Simulation summary

Crystal, Symmetry, System, Method, Remark, Result, lab value
tetragonal Sn4NiMn, P4/mmm, -, SCAN, not the ground state, magnetic moment 0.62 μB/atom, -
monoclinic AlPt6Y2, C2/m, under biaxial strain of -1.5% in the (001) plane, PET-OMat-S (machine-learned potential), -, "energy relative to the unstrained cell 7.178 meV/atom; mean in-plane stress, positive in tension -4.406 GPa", -
Sc2Sn, P4/nmm, -, HSE03, -, calculated band gap 0.00 eV, -
K2In3, I4/mmm, -, HSE, -, calculated band gap 0.48 eV, -
tetragonal InPt3, I4/mmm, -, r²SCAN, -, elastic Debye temperature 226.5 K, "InPt3 (Cu3Au type, Pm-3m): Debye temperature 272 K (calorimetric, extrapolated to 0 K)"
ZnGeSb, P-3m1, -, HSE, -, calculated band gap 0.00 eV, -
orthorhombic AuPd3, Cmmm, -, GGA-PBEsol, -, volume 15.1 Å³/atom, -
Ca4Cu3Zn, Pmm2, -, r²SCAN, -, calculated band gap 0.00 eV, -
NiFe3O6, Cmmm, -1.5% uniaxial strain along [001], r²SCAN, -, volume 10.2 Å³/atom, -
monoclinic Sn2AgNi3Sb, Cm, -, GGA-PBEsol, -, formation energy -0.15 eV/atom, -
triclinic In2ZnS2TeSe, P1, -, SevenNet-l3i5 (machine-learned potential), -, shear modulus (Hill average) 15.04 GPa; Young's modulus (Hill average) 38.64 GPa; Poisson's ratio (Hill average) 0.285; longitudinal speed of sound in a polycrystal 3.257 km/s; transverse speed of sound in a polycrystal 1.786 km/s; elastic Debye temperature 194.2 K, -
tetragonal Al3Ni2Cr, P4/mmm, under biaxial strain of -1% in the (001) plane, r²SCAN, not the ground state, magnetic moment 0.00 μB/atom, -
tetragonal Ca3AsBrCl2, P4/mmm, using the Ca3PBrCl2 cell parameters, GGA-PBEsol, -, calculated band gap 1.49 eV, -
Ni3CuIn2, P3m1, on the lattice of Au3CuIn2, HSE, "doubtful: a control may not isolate what it is meant to, or may not be quite as described", magnetic moment 0.22 μB/atom, -
monoclinic ordered Ti0.5Zr0.5O2, C2/m, -, RS-DDH, -, calculated band gap 5.00 eV, "Ti0.5Zr0.5O2 (alloy, Pbcn): band gap 3.65 eV (diffuse reflectance at room temperature)"
rhombohedral TlLiKSb, R3m, -, PBEsol+D3(BJ), -, volume 29.1 Å³/atom, -
hexagonal mercury telluride, P6_3/mmc, -, GGA-PBEsol, -, density of states within about 0.2 eV of the Fermi level 0.539 states/eV per atom, -
orthorhombic AlZnBa2, Imm2, -, r²SCAN, "doubtful: the k-mesh, or the interpolation on it, may be too coarse", lattice constant a 4.065 Å; lattice constant b 5.781 Å; lattice constant c 11.12 Å, -
UPd2Si2, I4/mmm, -, GGA-PBEsol, -, lattice constant a 4.000 Å; lattice constant c 10.24 Å; density 10.28 g/cm³; mean distance to the nearest neighbour 2.506 Å; shortest distance from Si to its first shell of neighbours 2.290 Å; longest distance from Si to its first shell of neighbours 2.450 Å, "a = 4.23, c = 9.873 Å (diffraction)"
tetragonal Tb2Ba3O5Cl2, I4/mmm, under biaxial strain of +1.2% in the (110) plane, GGA-PBEsol, -, volume 20.3 Å³/atom, -
PdNi2Cd, P4/mmm, -, GGA-PBEsol, -, longitudinal speed of sound in a polycrystal 4.859 km/s; transverse speed of sound in a polycrystal 2.343 km/s; elastic Debye temperature 329.3 K, -
Mg4SSe2Te, I-42m, -, r²SCAN, -, elastic constant C33 61.57 GPa; elastic constant C44 26.08 GPa; Poisson's ratio (Hill average) 0.340; longitudinal speed of sound in a polycrystal 4.760 km/s; transverse speed of sound in a polycrystal 2.342 km/s; elastic Debye temperature 261.3 K, -
6H-SiC, P63mc, -, LDA, -, electron effective mass 0.51 m_e, electron mass 0.61 m_e (6H)
monoclinic IrLa4SeS2, P2/m, -, r²SCAN, -, density of states within about 0.2 eV of the Fermi level 0.714 states/eV per atom, -